chalcopyrite cadmium silicon phosphide
functional: MS1
calculated direct gap E<sub>g</sub>,dir: 1.813 eV
observed: smallest direct gap = 2.71 eV (chalcopyrite, 90 K, thermoreflectance)

Cd<sub>5</sub>S<sub>4</sub>Se (R3m, #160), at 2 GPa
functional: HSE06
calculated direct gap E<sub>g</sub>,dir: 1.755 eV

Al4Se3S3 (Cm), -0.5% uniaxial strain along [001]
functional: evGW0@PBEsol
calculated direct gap E<sub>g</sub>,dir: 2.642 eV

aluminium vanadate (AlVO<sub>4</sub>) (F-43m, #216)
functional: HSE06
calculated direct gap E<sub>g</sub>,dir: 5.303 eV

Ag<sub>2</sub>CdSiSe<sub>3</sub>Te (Cm, #8), -3% biaxial strain in the (100) plane
functional: DD-PBE0
calculated direct gap E<sub>g</sub>,dir: 1.111 eV

Sc2InYN4 (R-3m)
functional: HSE06
calculated direct gap E<sub>g</sub>,dir: 2.672 eV

Ba<sub>2</sub>ZrTiS<sub>6</sub> (Fm-3m, #225)
functional: r2SCAN
calculated direct gap E<sub>g</sub>,dir: 0.264 eV

LiScSeTe (P3m1, #156)
functional: HSE06
calculated direct gap E<sub>g</sub>,dir: 2.383 eV

Ca<sub>2</sub>MgTe<sub>3</sub> (P-3m1, #164)
functional: r2SCAN
calculated direct gap E<sub>g</sub>,dir: 2.918 eV

BaMg2O3 (Immm), -0.8% biaxial strain in the (100) plane
functional: PBE0
calculated direct gap E<sub>g</sub>,dir: 5.753 eV

Na<sub>2</sub>Pb<sub>2</sub>S<sub>3</sub> (C2/m, #12), +1.5% uniaxial strain along [001]
functional: HSE06
calculated direct gap E<sub>g</sub>,dir: 2.111 eV

CdHg2Te3 (P3m1)
functional: B3LYP
calculated direct gap E<sub>g</sub>,dir: 0.494 eV

SrGeTeO6 (P312)
functional: HSE06
calculated direct gap E<sub>g</sub>,dir: 5.319 eV

Li2CuP (F-43m), on the lattice of Li2CuAs
functional: PBEsol
calculated direct gap E<sub>g</sub>,dir: 0.861 eV

KLi6AsO6 (R-3m)
functional: HSE03
calculated direct gap E<sub>g</sub>,dir: 4.548 eV

In2Al5P3As4 (R3m)
functional: vdW-DF3-opt2
calculated direct gap E<sub>g</sub>,dir: 1.375 eV

MgPtO<sub>3</sub> (Cmcm, #63)
functional: B3LYP
calculated direct gap E<sub>g</sub>,dir: 3.853 eV

MgZn<sub>2</sub>O<sub>3</sub> (I-4m2, #119)
functional: HSE06
calculated direct gap E<sub>g</sub>,dir: 3.173 eV
observed: MgZn2O3 (alloy, P63mc): band gap = 3.99 eV (film, optical transmission)

GaBNP (Pmc2<sub>1</sub>, #26), -1.2% uniaxial strain along [100]
functional: r2SCAN
calculated direct gap E<sub>g</sub>,dir: 0.831 eV

Pt<sub>3</sub>HgO<sub>6</sub> (Cmmm, #65)
functional: HSE06
calculated direct gap E<sub>g</sub>,dir: 1.129 eV

CsSnO<sub>6</sub>I (P312, #149)
functional: HSE06
calculated direct gap E<sub>g</sub>,dir: 4.408 eV

SnSi<sub>7</sub> (P-4m2, #115), -1.2% biaxial strain in the (001) plane
functional: PBE0
calculated direct gap E<sub>g</sub>,dir: 1.690 eV

Sn<sub>2</sub>TiO<sub>4</sub> (P-3m1, #164)
functional: GW (G₀W₀@HSE06)
calculated direct gap E<sub>g</sub>,dir: 3.322 eV
observed: Sn2TiO4 (P42/mbc): optical gap = 1.5 eV (roughly, the onset of the photovoltage, at an unstated temperature, by surface photovoltage spectroscopy, on a powder)

SrCu2O2 (I41/amd), +1.6% uniaxial strain along [110]
functional: r2SCAN+D4
calculated direct gap E<sub>g</sub>,dir: 2.021 eV
observed: unstrained SrCu2O2 (I41/amd): band gap = 3.3 eV (298 K)